DFT results

According to MACE-MPA-0 (machine-learned potential), TiCoPdSn in F-43m (at 15 GPa) has an atomic volume of 14.2 Å³ per atom.

At the GGA-PBE level, TaTiN2 in P-6 shows an atomic volume of 11.0 Å³ per atom.

According to PET-OMat-S (machine-learned potential), GeSiO4 in C2221 (-1% uniaxial strain along [001]) has an atomic volume of 15.2 Å³ per atom.

According to MACE-MPA-0+D3(BJ) (machine-learned potential), MgZn2O3 in P3m1 (-1.5% biaxial strain in the (10-10) plane) has an atomic volume of 11.9 Å³ per atom.

According to PET-OMAD-S (machine-learned potential), trigonal Te (+0.75% uniaxial strain along [1-100]) has an atomic volume of 32.0 Å³ per atom. In experiments on unstrained Te (P3121), the volume is 33.94 Å³/atom (diffraction).

According to GGA-PBEsol, CdCrSi in C2 has an atomic volume of 16.4 Å³ per atom.

At the MACE-MPA-0 (machine-learned potential) level, MgHf2O5 in Cmcm (at 5 GPa) shows an atomic volume of 13.1 Å³ per atom.

According to MACE-MPA-0 (machine-learned potential), CsTlCl3 in Fm-3m has an atomic volume of 36.5 Å³ per atom.